Calculated properties

Crystal, Symmetry, Case, Functional, Remark, Result, measured
Hf4ZnGaN2, P-6m2, -, PET-OMAD-S (machine-learned potential), without LO-TO splitting, highest-frequency Γ mode without LO–TO splitting 534 cm-1, -
Sn9Si7, "P3m1, trigonal", -0.75% biaxial strain in the (0001) plane, DFT-PBEsol, -, density of states within about 0.4 eV of the Fermi energy 0.191 states/eV per atom; E(ε) − E(0) 1.094 meV atom⁻¹; mean in-plane normal stress in the tension-positive convention -0.860 GPa, -
MgMnRhPt, F-43m, -, DFT (LDA), -, net spin moment 1.03 μ_B/atom, -
NaPbCoH6, "Cm, monoclinic", -, DFT-PBEsol, -, heat of formation -0.05 eV per atom, -
CoCd, P6/mmm, spins parallel, DFT-r2SCAN, -, net spin moment 0.69 μ_B/atom, -
V2MoTiN4, "P-6m2, hexagonal", -, PBEsol+DMFT, -, largest paramagnetic-state d-shell local moment at long times 0.389 μ_B; maximum short-time (τ = 0) d-shell moment 1.802 μ_B; quasi-particle mass in units of the bare band mass 1.400, -
CuClI, "P1, triclinic", P1 order with 62% unlike pairs, DFT-PBEsol, -, calculated density 4.633 g/cm3; avg. NN distance rNN 2.361 angstrom, -
PuSb, P63/mmc, -, MACE-MPA-0 (machine-learned potential), -, bulk modulus K 49 GPa, PuSb (Fm-3m): bulk modulus 68 GPa
Pr2Zr2O5S2, "I4/mmm, tetragonal", -, DFT-r2SCAN, doubtful: the cell isn't fully relaxed, mean atomic volume 17.6 Å^3/atom, -
TiNb2NiCu6, P4mm, -, SCAN, -, density of states within about 0.2 eV of the Fermi energy 0.723 states/eV per atom, -
Sc4PtCu2Ga, "R-3m, rhombohedral", -, r²SCAN+rVV10, -, mean atomic volume 17.4 Å^3/atom, -
PtNi2Ga, "I-4m2, tetragonal", -, MACE-MPA-0 (machine-learned potential), -, bulk modulus K 189 GPa, -
La3CuSnSe7, "P63, hexagonal", "+2% biaxial strain in the (0001) plane, other dimensions held", DFT-HSE06, -, theoretical minimum vertical band gap 2.407 eV, -
RbCdSbCl6, "P312, trigonal", "+2.4% biaxial strain in the (0001) plane, other dimensions held", DFT-HSE06, -, avg. NN distance rNN 2.761 angstrom; min. Cl–1NN distance 2.676 angstrom; maximum distance from Cl to its first-shell neighbors 2.677 angstrom, -
AuZn2Ag, P4/mmm, -, DFT (LDA), -, elastic modulus C13 150.2 GPa; elastic modulus C33 168.9 GPa; elastic modulus C44 87.88 GPa; Poisson's ratio (Hill) 0.387, -
Hf2Cu2GeSiSb2, "P-4m2, tetragonal", -, DFT-r2SCAN, -, elastic modulus C33 129.9 GPa; elastic modulus C44 54.86 GPa; Poisson's ratio (Hill) 0.290; polycrystalline longitudinal sound velocity 4.398 km s⁻¹; polycrystalline shear wave velocity 2.393 km s⁻¹; Debye temperature from elastic constants 301.6 K, -
ZrSi2, "P6222, hexagonal", -, DFT-PBEsol, -, density of states within about 0.2 eV of the Fermi energy 0.420 states/eV per atom, -
Pb3SnS2Se2, "Pmm2, orthorhombic", -, DFT-HSE06, doubtful: it includes the strain energy of another functional's geometry, heat of formation -0.52 eV per atom, -
Ir3Ge, "Fm-3m, cubic", -, DFT (LDA), -, heat of formation 0.39 eV per atom, -
SnS2, "R-3m, rhombohedral", at 2 GPa, r²SCAN+D3(BJ), -, length of lattice vector a 3.633 angstrom; unit-cell edge length c 51.27 angstrom; calculated density 4.663 g/cm3; avg. NN distance rNN 2.556 angstrom, "SnS2 (hexagonal, P-3m1) at ambient pressure: density 4.5 g/cm³; SnS2 (rhombohedral R-3m) at ambient pressure: a = 3.64, c = 53 Å"
CdScRhPt, "F-43m, cubic", -, OFR2, -, mean atomic volume 16.5 Å^3/atom, -
Cs2NpI6, "Fm-3m, cubic", -, MS-PBEl, -, maximum site-projected spin moment 3.218 μ_B, -
Na2CdSTe, "P3m1, trigonal", -, BEEF-vdW, -, directional harmonic mean hole mass ⟨1/mh*⟩⁻¹ 0.339 m₀; shear modulus (VRH average) 12.90 GPa; E_VRH 33.24 GPa; elastic modulus C11 49.77 GPa; elastic modulus C12 25.68 GPa, -
Ga5Al3Te3Se5, "P3m1, trigonal", -, rev-vdW-DF2, -, mean atomic volume 27.2 Å^3/atom, -
AuInSTe, R3m, -, DFT-r2SCAN, -, bulk modulus K 39 GPa, -
CaSb4, "P21/c, monoclinic", -, DFT-PBEsol, -, "length of lattice vector a 5.831 angstrom; b lattice parameter 6.364 angstrom; unit-cell edge length c 9.516 angstrom; calculated density 5.014 g/cm3; avg. NN distance rNN 2.883 angstrom; ∠(a, c) of the conventional cell 98.63 deg", -
SrNiMnGe2, "I-4m2, tetragonal", on the lattice of SrPdMnGe2, vdW-DF, -, density of states within about 0.2 eV of the Fermi energy 0.552 states/eV per atom; spin polarization near EF 14.82 %; maximum site-projected spin moment 2.999 μ_B, -
RuCrIr6, P4/mmm, -, PET-OMat-S (machine-learned potential), not the ground state, heat of formation -0.11 eV per atom, -
Sr2HgSn, "P4/mmm, tetragonal", P4/mmm order with 67% unlike pairs, DFT-r2SCAN, -, calculated density 6.298 g/cm3; avg. NN distance rNN 3.486 angstrom, -
WMo2Se6, "P-6m2, hexagonal", -1.5% biaxial strain in the (0001) plane, DD-r²SCANH, -, theoretical minimum vertical band gap 2.059 eV, -
Cu7Cd, Fm-3m, -, GFN1-xTB (tight binding), -, bulk modulus K 68 GPa, -
CsInBiH, "P3m1, trigonal", +2% biaxial strain in the (0001) plane, DFT-HSE06, -, length of lattice vector a 4.882 angstrom; unit-cell edge length c 6.705 angstrom; calculated density 5.493 g/cm3; avg. NN distance rNN 2.408 angstrom; min. H–1NN distance 1.829 angstrom; maximum distance from H to its first-shell neighbors 1.829 angstrom, -